formula & space group & case & method & remark & result & measured \\
\hline
CoNaGeO$_4$ & P6$_2$22 & - & PBE+U & - & magnetic moment 0.2 μB/atom & - \\
hexagonal-diamond Ge & P63/mmc & +1.5% biaxial strain in the (0001) plane & GFN1-xTB (tight binding) & without LO-TO splitting & highest zone-center phonon 223 cm-1 & unstrained Ge (4-layer polytype, P63/mmc): highest zone-centre phonon = 299 cm⁻¹ (powder, Raman) \\
spinel CdLu$_2$Se$_4$ & - & +0.5% equibiaxial strain in (110) & DFT-PBEsol & - & electron effective mass 0.13 m_e & - \\
BaCa$_2$PbSe (barium calcium lead selenide) & P4/mmm & - & MACE-MPA-0 (machine-learned potential) & - & volume 39 Å³/atom & - \\
Li$_3$SeS$_2$ & P4/mmm & external pressure of 5 GPa & PW91 & - & density of states within about 0.2 eV of the Fermi level 0.279 states/eV per atom & - \\
ordered Hg$_{0.5}$Cd$_{0.5}$S & P3m1 & - & Stillinger-Weber (force field) & - & shear modulus (Hill average) 32.37 GPa; Young's modulus (Hill average) 83.23 GPa; elastic constant C11 110.1 GPa; elastic constant C12 43.64 GPa; elastic constant C13 39.90 GPa; elastic constant C33 115.4 GPa & - \\
CuSnO$_3$ (copper tin oxide) & R$\bar{3}$ & using the MnSnO$_3$ cell parameters & DFT-PBE & - & magnetic moment 0.0 μB/atom & - \\
CuCaOTe & Pmmm & - & PBE+U & - & density of states within about 0.2 eV of the Fermi level 0.475 states/eV per atom; mean Fermi velocity 3.789 10⁵ m/s & - \\
Al$_3$GaPAs$_3$ & R3m & -2% equibiaxial strain in (0001) & PET-MAD-S 1.6 (machine-learned potential) & - & volume 22 Å³/atom & - \\
ordered Pd$_2$Ge$_{0.5}$Si$_{0.5}$ & Pmmn & - & MACE-MPA-0 (machine-learned potential) & - & volume 15 Å³/atom & - \\
β-ZrNCl & - & - & rev-vdW-DF2 & - & volume 17 Å³/atom & volume = 17.29 Å³/atom (diffraction) \\
ordered Hf$_{0.5}$Zr$_{0.5}$O$_2$ & Cmmm & [100] axis strained by +3%, remaining dimensions unchanged & DFT-PBE & - & theoretical smallest direct gap 3.542 eV & - \\
Mn-Co-Ni compound MnCoNi$_2$ & Pmmm & [100] axis strained uniaxially by -3% & MEAM (force field) & - & volume 11 Å³/atom & - \\
Cs-Na-Cd-Bi compound CsNaCd$_8$Bi$_6$ & Pmmm & - & DFT-PBE & - & volume 34 Å³/atom & - \\
niningerite (MgS) & - & - & DFT (LDA) & - & volume 17 Å³/atom & volume = 17.61 Å³/atom (diffraction) \\
BaPdNiAs$_2$ (barium palladium nickel arsenide) & I$\bar{4}$m2 & - & vdW-DF & - & volume 23 Å³/atom & - \\